{"formula": "BaBOF₃", "sg": "P2₁, #4", "xc": "DD-r2SCANH with spin-orbit coupling", "energy by which the lowest direct gap exceeds the band gap with the DD-r2SCANH functional [eV]": 0.04}
{"formula": "Na2Zr2O5", "sg": "C2/c", "xc": "r²SCAN", "magnetization M [Bohr magnetons per atom]": 0.0}
{"formula": "Ra₁₁VO₁₃", "sg": "P4/mmm, #123", "xc": "r2SCAN+U", "remark": "the magnetic order is undecided", "maximum magnetic moment on an individual atom [μ_B]": 0.80, "μ_0M [T]": 0.02, "absolute value of the spin polarization at E_F [%]": 100}
{"formula": "Zr₂Ni₃Si", "sg": "P6₃/mmc, #194", "xc": "r2SCAN+rVV10", "magnetization M [Bohr magnetons per atom]": 0.0}
{"formula": "BiI", "sg": "P2₁/m, #11", "measured": "BiI (C2/m): band gap = 0.09 eV (ARPES)", "xc": "r2SCAN+rVV10", "calculated bandgap [eV]": 1.2}
{"formula": "Sr₄Hg₃O₇", "sg": "R3̄m, #166", "xc": "r²SCAN", "modulus of elasticity in shear [GPa]": 14, "Young's modulus (Y) [GPa]": 40}
{"formula": "TlAgTiF7", "sg": "P21", "xc": "r2SCAN+U", "magnetization M [Bohr magnetons per atom]": 0.0}
{"formula": "TiFeRu₄Al₂", "sg": "I4₁/amd, #141", "xc": "r²SCAN", "theoretical density [g cm⁻³]": 8.69, "energy relative to competing phases [meV per atom]": -26, "cohesive energy E_c [eV per atom]": 5.85, "density of states at the Fermi level [per eV per atom]": 0.36}
{"formula": "CaMnO₂", "sg": "C2/c, #15", "xc": "r2SCAN+U", "maximum magnetic moment on an individual atom [μ_B]": 4.25, "μ_0M [T]": 0.00, "lowest energy among non-FM spin configurations, referenced to FM [meV per magnetic atom]": -22}
{"formula": "Mg3ZnS3Br2", "sg": "R3m", "case": "no spin", "xc": "r2SCAN+rVV10", "calculated smallest direct gap [eV]": 2.03}
{"formula": "TbIn₄Te₅", "sg": "P3m1, #156", "xc": "r2SCAN+rVV10", "remark": "4f moments left out", "magnetization M [Bohr magnetons per atom]": 0.0}
{"formula": "TaSeS", "sg": "P63mc", "xc": "rev-vdW-DF2", "V/N [Å3/atom]": 21}
{"formula": "Ba₂SrMoO₆", "sg": "P2₁/c, #14", "xc": "r2SCANh", "V/N [Å3/atom]": 16}
{"formula": "AgNbO₃", "sg": "I4cm, #108", "xc": "r²SCAN", "formation enthalpy [eV per atom]": -2.1}
{"formula": "CsLiNpSe₂S", "sg": "Cmcm, #63", "xc": "r²SCAN", "maximum magnetic moment on an individual atom [μ_B]": 3.01, "μ_0M [T]": 0.20, "lowest energy among non-FM spin configurations, referenced to FM [meV per magnetic atom]": -0.1}
{"formula": "BaAgO₂Cl", "sg": "Fmmm, #69", "xc": "r2SCAN+rVV10", "V/N [Å3/atom]": 19}